{"compound": "Os2KRb3O8", "space_group": "P-3m1", "method": "r2SCAN", "average volume per atom [Å³ per atom]": 19.7}
{"compound": "Ni4Sc3Ge2Si2", "space_group": "Immm", "method": "r2SCAN", "average volume per atom [Å³ per atom]": 14.6}
{"compound": "MgCaLi2Cl6", "space_group": "R3", "method": "r2SCAN", "average volume per atom [Å³ per atom]": 21.6}
{"compound": "Ti5Nb2Pt", "space_group": "I4/mmm", "method": "r2SCAN", "average volume per atom [Å³ per atom]": 16.6}
{"compound": "Sn4Ni15Ti", "space_group": "P4/mmm", "method": "r2SCAN", "average volume per atom [Å³ per atom]": 12.3}
{"compound": "Y4CoIn", "space_group": "C2/c", "method": "r2SCAN", "average volume per atom [Å³ per atom]": 27.4}
{"compound": "RhCs2Se2", "space_group": "Immm", "method": "r2SCAN+rVV10", "average volume per atom [Å³ per atom]": 31.5}
{"compound": "GaRbCs2Sb2", "space_group": "Ibam", "method": "r2SCAN+rVV10", "average volume per atom [Å³ per atom]": 42.0}
{"compound": "AuHf2", "space_group": "I4/mmm", "method": "r2SCAN", "average volume per atom [Å³ per atom]": 20.3, "measured": "volume 20.19 Å³/atom (diffraction)"}
{"compound": "N2AsF5", "space_group": "P1", "method": "r2SCAN+rVV10", "average volume per atom [Å³ per atom]": 16.3}
{"compound": "Nb2Co5ZnB2", "space_group": "P4/mbm", "method": "r2SCAN", "average volume per atom [Å³ per atom]": 10.9}
{"compound": "TaMgBaN3", "space_group": "Cmcm", "method": "r2SCAN", "average volume per atom [Å³ per atom]": 14.7}
{"compound": "Mn3Cu2O8", "space_group": "C2/m", "method": "r2SCAN+U", "average volume per atom [Å³ per atom]": 10.1, "measured": "volume 10.04 Å³/atom (diffraction)"}
{"compound": "Ca3In2Cl8", "space_group": "C2/m", "method": "r2SCAN+rVV10", "average volume per atom [Å³ per atom]": 31.4}
{"compound": "Ti3N", "space_group": "R-3c", "method": "r2SCAN", "average volume per atom [Å³ per atom]": 13.8}
{"compound": "HfRh6Ge4", "space_group": "P-6m2", "method": "r2SCAN", "average volume per atom [Å³ per atom]": 15.0}
{"compound": "SnRbSeS2", "space_group": "P-1", "method": "r2SCAN+rVV10", "average volume per atom [Å³ per atom]": 29.1}
{"compound": "Mn3Ge5", "space_group": "P-4n2", "method": "r2SCAN", "average volume per atom [Å³ per atom]": 15.1}
{"compound": "CuDy2TlS4", "space_group": "Cmcm", "method": "r2SCAN", "average volume per atom [Å³ per atom]": 22.9}
{"compound": "Mn6CaP4", "space_group": "P-6m2", "method": "r2SCAN", "average volume per atom [Å³ per atom]": 14.6}
{"compound": "In2Pt9Mn", "space_group": "P4/mmm", "method": "r2SCAN", "average volume per atom [Å³ per atom]": 15.8}
{"compound": "VLiRbCl6", "space_group": "P312", "method": "r2SCAN+U+rVV10", "average volume per atom [Å³ per atom]": 27.4}
{"compound": "UTlKCl6", "space_group": "P-31c", "method": "r2SCAN+U", "average volume per atom [Å³ per atom]": 35.4}
{"compound": "rutile NiF2", "method": "r2SCAN+U", "average volume per atom [Å³ per atom]": 11.1, "measured": "volume 11.11 Å³/atom (diffraction)"}